Computed values

Compound	Symmetry	Case	Theory	Remark	Result	measured
SnGe₇	P3m1, No. 156	-	PBEsol	-	shear modulus (Hill average) 38.94 GPa; Young's modulus (Hill average) 96.69 GPa; elastic constant C11 116.2 GPa; elastic constant C12 39.55 GPa; elastic constant C13 28.15 GPa; elastic constant C33 137.3 GPa	-
Hf₂Zr₃O₁₀	R3̄m, No. 166	-	PBE	-	hole mass (harmonic mean over directions) 0.718 m_e	-
half-Heusler YAuSn	-	-	PBEsol	-	longitudinal speed of sound in a polycrystal 4.048 km/s; transverse speed of sound in a polycrystal 2.204 km/s; elastic Debye temperature 252.5 K	-
InB2As3	P-6m2	-	optB86b-vdW	doubtful: it includes the strain energy of another functional's geometry	formation energy 0.4 eV/atom	-
Si5C3Ge2	R3m	-	rSCAN	-	density of states within about 0.2 eV of the Fermi level 0.211 states/eV per atom	-
Sn₂CGe	P4̄m2, No. 115	-	PET-OMAD-S (machine-learned potential)	-	elastic constant C44 40.67 GPa	-
Zr₃Al₃C₅	P6₃/mmc, No. 194	-	r2SCAN	-	lattice constant a 3.348 Å; lattice constant c 27.63 Å; density 5.135 g/cm³; mean distance to the nearest neighbour 2.143 Å; shortest distance from Zr to its first shell of neighbours 2.304 Å; longest distance from Zr to its first shell of neighbours 2.494 Å	a = 3.347, c = 27.642 Å (powder, X-ray diffraction), density 5.02 g/cm³ (ceramic)
MgZnO₂	P3m1, No. 156	+2% (101̄0) biaxial strain	PBE+D3	-	mean electron effective mass 0.24 m_e	-
K₄AgAuBi₂	C2/m, No. 12	-0.5% (100) biaxial strain	PBE+D3(BJ)	-	calculated smallest direct gap 1.261 eV	-
SnSiC2	Pmm2	-	LDA	-	volume 15 Å³/atom	-
TaSnTe₄	P2/m, No. 10	-	r²SCAN+rVV10	-	density of states within about 0.2 eV of the Fermi level 0.395 states/eV per atom	-
Al₃PAs₂	Imm2, No. 44	+1% uniaxial strain parallel to [100]	PBE	-	static dielectric constant 11	-
SnSi11	C222	-0.75% biaxial strain in the (001) plane	r2SCAN	-	density of states within about 0.4 eV of the Fermi level 0.339 states/eV per atom; mean in-plane stress, positive in tension -1.769 GPa	-
C₃Si₂	R3m, No. 160	+1.5% (0001) biaxial strain	MEAM (force field)	-	energy relative to the unstrained cell 5.976 meV/atom; mean in-plane stress, positive in tension 6.950 GPa	-
Ti₄ZnSnN₂	P6̄m2, No. 187	+1% (0001) biaxial strain	PET-OMAD-S (machine-learned potential)	-	volume 13 Å³/atom	-
tetrataenite (NiFe)	-	-	WC	-	net magnetic moment 1.6 μB/atom	NiFe (alloy, Fm-3m): saturation moment per atom 1.64 μB (magnetic induction)
tricobalt tetraoxide (Co₃O₄)	Fd3̄m, No. 227	pressurized to 8 GPa	rev-vdW-DF2	-	net magnetic moment 0.4 μB/atom	-
GaIn₃N₄	P4̄3m, No. 215	-	PBE	doubtful	Vickers hardness (empirical estimate) 8.715 GPa; longitudinal speed of sound in a polycrystal 5.643 km/s; transverse speed of sound in a polycrystal 2.971 km/s; elastic Debye temperature 401.7 K	-
PbHgSSe	R3m	at 1 GPa	rev-vdW-DF2	-	change in volume -2.609 %	-
NbPtS2Se2	Imm2	-	MACE-MPA-0 (machine-learned potential)	-	volume 22 Å³/atom	-
Fe₇Co₄Ni₃	P4/mmm, No. 123	-	PBE	-	volume 12 Å³/atom	-
Ge2Ga2Te5	P-3m1	-	SCAN	-	density of states within about 0.2 eV of the Fermi level 0.338 states/eV per atom	-
YInN2	P4/mmm	-	PBE	-	elastic constant C44 104.5 GPa	-
Li2PbSi	P63/mmc	at 2 GPa	LAK	doubtful	density of states within about 0.2 eV of the Fermi level 0.347 states/eV per atom	-
TaTi₃Ge₄Si₄	C2, No. 5	-	r2SCAN	-	volume 15 Å³/atom	-
FeNi5O6	C2/m	-1% biaxial strain in the (001) plane	PBE	not the ground state	longest distance from Fe to its first shell of neighbours 2.147 Å; strain normal to the (001) plane 1.128 %	-
rocksalt sodium fluoride	Fm3̄m, No. 225	-	rSCAN	-	volume 12 Å³/atom	volume 12.44 Å³/atom (303 K, diffraction)
RuVO4	Cmmm	-	PBEsol	-	volume 10 Å³/atom	-
Pb₂Si₃C₄Ge	P3m1, No. 156	+1.5% biaxial (0001) strain at constant perpendicular cell length	rev-vdW-DF2	-	density of states within about 0.2 eV of the Fermi level 0.164 states/eV per atom; energy relative to the unstrained cell 6.678 meV/atom; mean in-plane stress, positive in tension 4.641 GPa	-
hexagonal zinc telluride	P6₃mc, No. 186	-	Stillinger-Weber (force field)	-	bulk modulus 51 GPa	ZnTe (F-43m): bulk modulus 50.9 GPa
HfGeSi₂O₈	P3, No. 143	-	PBE	-	mean electron effective mass 0.67 m_e	-
LiAgB₂Ge₂	P3̄m1, No. 164	-	PET-OMat-S (machine-learned potential)	-	volume 15 Å³/atom	-